We ran r2SCAN on ZrGeSi2O8 (C2/m) (+1.6% biaxial strain in the (001) plane) and found that its mean electron mass is 1.16 electron masses.

We ran PBE on InYTe₃ (Cc) and found that its mean electron mass is 0.52 electron masses.

We ran PBEsol on AlB₅N₃As₃ (Cm) and found that its density of states within about 0.4 eV of the Fermi level is 0.061 states/eV per atom.

We ran PBE+D3(BJ) on TaSnSe4 (P-3m1) (-3% biaxial strain in the (0001) plane) and found that its volume is 22.3 Å³ per atom.

As measured, ZnSe (F-43m) has a volume of 22.76 Å³/atom (diffraction). When 6H-zinc selenide (starting from the P63mc structure) is calculated with Stillinger-Weber (force field), the volume is 22.8 Å³ per atom.

We ran PBE on HfTiSi2O8 (I-4m2) (+1.2% biaxial strain in the (001) plane) and found that its lattice constant a is 6.578 Å, its lattice constant c is 5.918 Å, its density is 5.324 g/cm³, its mean distance to the nearest neighbour is 1.717 Å, its shortest distance from Hf to its first shell of neighbours is 2.121 Å and its longest distance from Hf to its first shell of neighbours is 2.252 Å.

When ordered Cd₀.₂Zn₀.₈S (R3m) (-1.2% (0001) biaxial strain) is calculated with PBEsol, the lattice constant a is 3.797 Å, the lattice constant c is 47.94 Å, the density is 4.447 g/cm³, the mean distance to the nearest neighbour is 2.329 Å, the shortest distance from Cd to its first shell of neighbours is 2.462 Å and the longest distance from Cd to its first shell of neighbours is 2.501 Å.

When ordered CuS₀.₅Se₀.₅ (P3m1) is calculated with r²SCAN+D4, the density of states within about 0.4 eV of the Fermi level is 0.344 states/eV per atom.